First-principles data

MACE-MPA-0 (machine-learned potential) gives V2MoAu [P4/nmm] a Hill shear modulus of 55.26 GPa, a Young's modulus (Voigt–Reuss–Hill average) of 152.1 GPa, a C11 of 319.4 GPa, a C12 of 153.1 GPa, a C13 of 161.0 GPa and a C33 of 257.2 GPa. DFT-r2SCAN gives pyrochlore Lu2Ti2O7 (biaxially strained by -0.5% in the (001) plane) an orientationally averaged electronic relative permittivity ε_r,∞ of 5.473, a zero-frequency electronic refractive index (directional average) of 2.340 and a birefringence (n_e − n_o) of 0.008. DFT-PBEsol predicts that Na2ZnSiS2Se2 [Fmm2] (+2.4% equibiaxial strain in (010), other strain components zero) has a lowest zone-center optical phonon frequency (negative if imaginary) of 64.05 cm^-1, an orientationally averaged electronic relative permittivity ε_r,∞ of 4.777 and a zero-frequency electronic refractive index (directional average) of 2.186. r2SCAN+SOC gives Rh2CuSn [P4/mmm] a formation enthalpy of -0.3 eV atom⁻¹. rVV10 gives Zr3S5Te [P3m1] (+3% uniaxial strain along [11-20], other dimensions held) an average DOS within approximately ±0.2 eV of the Fermi level of 0.247 states/eV per atom, an E(ε) − E(0) of 7.173 meV per atom and a uniaxial stress (tension positive) of 3.177 GPa. DFT-r2SCAN predicts that SrNi2Al9 [P6/mmm] has an average DOS within approximately ±0.4 eV of the Fermi level of 0.326 states/eV per atom. DFT-HSE06 predicts that half-Heusler HfRhAs [F-43m] has a unit cell dimension a of 6.031 Å, a mass density of 10.79 g/cm^3, a mean NN distance of 2.612 Å and a mean interatomic distance between hafnium and its 4 nearest neighbouring atoms of 2.612 Å. DFT-PBEsol predicts that AgCuIn2S4 [I-42m] has a C44 of 29.64 GPa, a Poisson's ratio (Voigt–Reuss–Hill average) of 0.363, a polycrystalline longitudinal sound velocity of 4.462 km/s, a polycrystalline shear wave velocity of 2.071 km/s and a Debye temperature (elastic) of 247.1 K. DFT-r2SCAN predicts that LuC3O6H3 [R3m] has an atomic volume of 9 Å³/atom. r2SCAN+rVV10 predicts that TiZnIn2 [P4/mmm] (constrained to the ScZnIn2 lattice) (remark: doubtful) has an average v_F of 5.694 10⁵ m/s. PET-OMat-S (machine-learned potential) gives CoMn7 [Fm-3m] a B_0 of 127 GPa. DFT-PBEsol gives La4N2S3 [C2/c] (uniaxially strained by -1.5% along [010]) a static ε_r of 21. DFT-r2SCAN predicts that PtCu3 [P6_3/mmc] has a polycrystalline shear wave velocity of 2.020 km/s and a Debye temperature (elastic) of 292.0 K. DFT-PBEsol predicts that MoV2TaC4 [R3m] (remark: without LO-TO splitting) has a top zone-centre optical mode of 710 cm^-1. DFT-PBEsol gives ScAu2Sb [P4/mmm] a Debye temperature (elastic) of 193.2 K. DFT-PBEsol predicts that Hg3WN4 [I-42m] has an average DOS within approximately ±0.2 eV of the Fermi level of 0.152 states/eV per atom. DFT (LDA) gives SrAl2 [P6/mmm] an atomic volume of 25 Å³/atom. DFT-r2SCAN gives Ba2PdO4 [Cmmm] a reciprocal of the direction-averaged inverse hole effective mass of 1.183 m₀. MS-PBEl predicts that Rb2MnI5Br [I4mm] has a magnetic moment of 0.3 Bohr magnetons per atom. DFT-r2SCAN predicts that CdInAlSe3Te [P1] (+1.2% uniaxial strain along [100]) has a maximum first-shell Al–neighbour separation r_max of 2.631 Å and an average transverse strain of -0.424 %. DFT-r2SCAN predicts that Pd2Co3In3 [P-62m] has a lowest zone-center optical phonon frequency (negative if imaginary) of 64.64 cm^-1. PET-OMat-S (machine-learned potential) gives Cd3MnSe4 [R3m] (remark: not the ground state; without LO-TO splitting) a top zone-centre optical mode of 215 cm^-1. PET-OMat-S (machine-learned potential) gives inverse spinel Cd2SnO4 [Imma] an atomic volume of 15 Å³/atom. When Cd2SnO4 (Pbam) is measured, the volume is 12.51 Å³/atom (diffraction). DFT-HSE06 gives LiCuHgSnS4 [I-4] an electron effective mass of 0.19 m₀.